{"formula": "Y2C electride", "experimental value": "a = 3.616, c = 17.965 Å", "xc": "RPBE", "lattice parameter a [Å]": 3.640, "c-axis length [Å]": 18.560}
{"formula": "rutile MnF2", "sg": "P42/mnm, No. 136", "xc": "RPBE", "highest Γ-point phonon frequency including LO-TO splitting [1/cm]": 428}
{"formula": "In(OH)3", "sg": "R-3, No. 148", "experimental value": "In(OH)3 (cubic, Im-3): band gap 4.99 eV (powder, UV-vis diffuse reflectance)", "xc": "r2SCANh", "calculated minimum direct energy gap [eV]": 4.60}
{"formula": "Y2Mo4O15", "sg": "P21/c, No. 14", "case": "r2SCAN-optimized structure", "experimental value": "optical gap 3.5 eV (roughly, from a Tauc plot for an indirect gap, at an unstated temperature, by diffuse reflectance, on a powder)", "xc": "G₀W₀@r2SCAN", "calculated band gap Eg [eV]": 5.73}